Simulation summary

r2SCAN run on VFe₆Si₆ (Immm) finished: volume per atom = 12.1 Å³/atom
r2SCAN run on Sc₃Ni₆Al₂ (Im-3m) finished: volume per atom = 14.2 Å³/atom
r2SCAN run on NiPt (R-3m) finished: volume per atom = 13.3 Å³/atom
r2SCAN+rVV10 run on ordered Ge₀.₂₅Si₀.₇₅C (P-43m) finished: volume per atom = 10.7 Å³/atom
HSE06 run on Cs3LuH6 (P-1) finished: volume per atom = 24.2 Å³/atom
r2SCAN run on TiTa₃S₆ (P6₃22) finished: volume per atom = 18.1 Å³/atom
r2SCANh run on langasite-type Ca₃Ga₃TaSi₂O₁₄ finished: volume per atom = 12.2 Å³/atom [observed: volume = 12.35 Å³/atom (diffraction)]
r2SCAN run on CsBaBi2Ta3O12 (R-3m) finished: volume per atom = 18.2 Å³/atom
r2SCAN+rVV10 run on Pb26BeS27 (P3m1) finished: volume per atom = 26.2 Å³/atom
HSE06 run on CuHf₃V₈O₂₄ (P-1) finished: volume per atom = 13.5 Å³/atom
r2SCAN run on RbCu₂Ga₃O₆ (R-3m) finished: volume per atom = 11.6 Å³/atom
r2SCAN run on wurtzite-stannite Cu₂HgSiSe₄ finished: volume per atom = 22.5 Å³/atom
r2SCAN run on NaSc₅Ir₄Au₂ (P4/mmm) finished: volume per atom = 17.7 Å³/atom
r2SCAN+rVV10 run on BiHf₇Si₇BO₃₂ (Pmm2) finished: volume per atom = 10.6 Å³/atom
r2SCAN+rVV10 run on MgWN₂ (R-3m) finished: volume per atom = 9.8 Å³/atom
r2SCAN run on TiTaFe₄Al₂ (P4/mmm) finished: volume per atom = 12.4 Å³/atom
r2SCAN+rVV10 run on CsK₅Mg₆F₁₈ (C2/m) finished: volume per atom = 12.8 Å³/atom
r2SCAN+rVV10 run on Be₃SiPS₂Cl₃ (I2₁2₁2₁) finished: volume per atom = 18.1 Å³/atom
r2SCAN+rVV10 run on MgSb₂O₆ (P-31m) finished: volume per atom = 11.5 Å³/atom [observed: MgSb2O6 (P42/mnm): volume = 10.97 Å³/atom (diffraction)]
r2SCAN run on Al₃₈VN₃₉ (P31m) finished: volume per atom = 10.5 Å³/atom
r2SCAN+rVV10 run on RaSn₂Se₅ (P2₁/c) finished: volume per atom = 30.1 Å³/atom
r2SCAN+rVV10 run on ordered Mg₀.₂₅Zn₀.₇₅Po (P-43m) finished: volume per atom = 32.4 Å³/atom
r2SCAN+rVV10 run on Ga₂Te₃ (P4₂/n) finished: volume per atom = 32.6 Å³/atom
r2SCANh run on SrPd₃O₄ (Pm-3n) finished: volume per atom = 12.3 Å³/atom [observed: volume = 12.36 Å³/atom (diffraction)]
r2SCAN run on HgBe3Te4 (P63mc) finished: volume per atom = 25.5 Å³/atom
r2SCAN run on Li3Ta8Ir8Ga3Sn5 (R3m) finished: volume per atom = 17.4 Å³/atom
r2SCAN run on ordered TiGe₁.₅Si₀.₅ (Pmma) finished: volume per atom = 15.6 Å³/atom
r2SCAN run on Zn3BN3 (P63/m) finished: volume per atom = 12.2 Å³/atom
r2SCAN run on NaNbN₂ (P3₁21) finished: volume per atom = 15.7 Å³/atom
r2SCAN+rVV10 run on H₆SiC₂P₂O₆ (R-3) finished: volume per atom = 10.5 Å³/atom
r2SCAN run on Hf₃Pd₅In (P4/nmm) finished: volume per atom = 17.6 Å³/atom
r2SCAN run on Fe₄Co₃Ru (R-3m) finished: volume per atom = 11.9 Å³/atom